Computed values

crystal & symmetry & case & method & remark & result & expt. \\
\hline
Cs$_3$NaMg$_4$Te$_4$Cl$_4$ & P$\bar{4}$3m & - & r²SCAN+rVV10 & - & self-trapping energy for holes 0.72 eV; single-particle level of the hole polaron measured from the VBM 1.70 eV & - \\
MoIr2 & Cmcm & - & r²SCAN & - & G 201 GPa; Young's modulus of elasticity 506 GPa & - \\
Sc$_3$Ti$_2$B$_4$N$_3$ & P6$_3$mc & - & r²SCAN & - & ρ 4.40 g/cc; energy above the convex hull of competing phases 85 meV per atom; atomization energy per atom 6.61 eV atom⁻¹; D(E$_F$) 0.17 per eV per atom & - \\
Mg$_2$In$_2$SeS$_4$ & P$\bar{3}$m1 & - & r²SCAN+rVV10 & - & ρ 3.92 g/cc; energy above the convex hull of competing phases 56 meV per atom; atomization energy per atom 3.77 eV atom⁻¹ & - \\
In$_7$SiCAs$_7$S$_{32}$ & P1 & - & r²SCAN+rVV10 & - & heat of formation -0.3 eV atom⁻¹ & - \\
TiSn$_2$O$_4$ & P4$_2$/mbc & - & HSE & - & computed minimum direct band gap 1.95 eV; computed band gap with SOC 1.91 eV & band gap = 1.5 eV (powder, surface photovoltage spectroscopy) \\
CaRh$_3$Zn$_2$ (10$\bar{1}$1) surface & P6/mmm & - & GGA-PBEsol & - & surface energy 1.7 J/m2 & - \\
Ga6AlAs4Te4 & F-43m & (110) surface & r²SCAN+rVV10 & - & surface energy 0.5 J/m2 & - \\
C11b TaNi$_2$ & - & - & GGA-PBEsol & - & heat of formation -0.4 eV atom⁻¹ & - \\
Ta$_3$Ir$_4$Ga & P2/m & - & r²SCAN & - & ρ 18.55 g/cc; energy above the convex hull of competing phases 82 meV per atom; atomization energy per atom 7.48 eV atom⁻¹; D(E$_F$) 0.52 per eV per atom & - \\
CsLaZnTe$_3$ & Cmcm & - & r²SCAN & - & average volume per atom 40 A^3/atom & volume = 37.97 Å³/atom (153 K, diffraction) \\
MgZnBe$_2$Te$_4$ & C222$_1$ & - & r²SCAN+rVV10 & - & magnetic moment per atom 0.0 μB/atom & - \\
F6 Hg1 Sc2 & Fd-3m & - & r²SCAN+rVV10 & - & bulk modulus B$_0$ 55 GPa & - \\
CaSmHf$_3$N$_5$ & R3m & - & r²SCAN & 4f moments left out & magnetic moment per atom 0.0 μB/atom & - \\
CaPt & P4/mmm & - & r²SCAN & - & bulk modulus B$_0$ 74 GPa & - \\
Li$_2$Sr$_2$Mg$_2$SiTe$_3$ & Pm & - & r²SCAN & - & magnetic moment per atom 0.0 μB/atom & - \\
Sc$_2$Hf$_2$ZrGe$_3$ & Cmcm & - & r²SCAN & - & heat of formation -0.8 eV atom⁻¹ & - \\
Sr$_2$(O$_2$)(OH)$_2$ & C2/m & - & r²SCAN & - & magnetic moment per atom 0.0 μB/atom & - \\
Sc$_8$ThSi$_2$S$_9$ & C2/m & point defect He$_{\mathrm{i}}$ & r²SCAN & - & binding energy of a single interstitial He atom -0.29 eV; partial atomic volume of a single added He atom 3.2 Å^3; net cell magnetic moment change ΔM for one added He atom 0.00 Bohr magnetons & - \\
SeO$_3$ & R$\bar{3}$ & - & r²SCAN+rVV10 & - & ρ 4.58 g/cc; energy above the convex hull of competing phases 157 meV per atom; atomization energy per atom 3.24 eV atom⁻¹ & SeO3 (P-421c): density = 3.44 g/cm³ \\
AgTaF$_6$ & P4$_2$/mcm & - & r²SCAN & - & average volume per atom 15 A^3/atom & volume = 14.98 Å³/atom (diffraction) \\
Y$_3$IrS$_6$ & Ia$\bar{3}$ & - & r²SCAN & - & magnetic moment per atom 0.0 μB/atom & - \\
Ag$_7$HgMnGa$_7$O$_8$S$_8$ & P1 & - & r²SCANh & the magnetic order is undecided & maximum local moment m$_{max}$ 4.03 Bohr magnetons; magnetization 0.10 T; ferromagnetic stabilization energy relative to the lowest competing magnetic order 0.0 meV per magnetic atom & - \\
Rh & Amm2 & - & r²SCAN & - & ρ 12.13 g/cc; energy above the convex hull of competing phases 72 meV per atom; atomization energy per atom 5.37 eV atom⁻¹; D(E$_F$) 1.28 per eV per atom & Rh (Fm-3m): cohesive energy = 5.98 eV per atom (heat of sublimation); Rh (fcc, Fm-3m): density = 12.44 g/cm³ (293 K) \\